Within HSE, CsYCdCl6 (space group P312) is found to have a calculated E_gap of 5.57 eV.
Li2MgCdSb2 (space group P-4m2) was studied in HSE, where its calculated E_gap equals 1.58 eV.
Within GW (G0W0 from r²SCAN), KInP₂S₇ (space group C2) (at 1 GPa) is found to have a calculated E_gap of 3.68 eV.
the hafnium titanium vanadium telluride HfTiVTe₆ (space group P3m1) was studied in vdW-DF-C09, where its calculated E_gap equals 0.00 eV.
C₃H₃IN₂O₃ (space group P2₁/m) was studied in HSE06+D3(BJ), where its calculated E_gap equals 3.93 eV.
As measured, unstrained GaTe (monoclinic layered, C2/m) has a band gap of 1.66 eV (photoluminescence). Within HSE, NaCl-type GaTe (+0.75% uniaxial strain along [001]) is found to have a calculated E_gap of 0.00 eV.
Within DD-r²SCANH, C24H12B2N4S4 (space group P-1) (at 1.5 GPa) (remark: doubtful: the k-mesh, or the interpolation on it, may be too coarse) is found to have a calculated E_gap of 1.32 eV.
Within DD-PBE0, C₇H₅Bi (space group Pc) is found to have a calculated E_gap of 2.60 eV.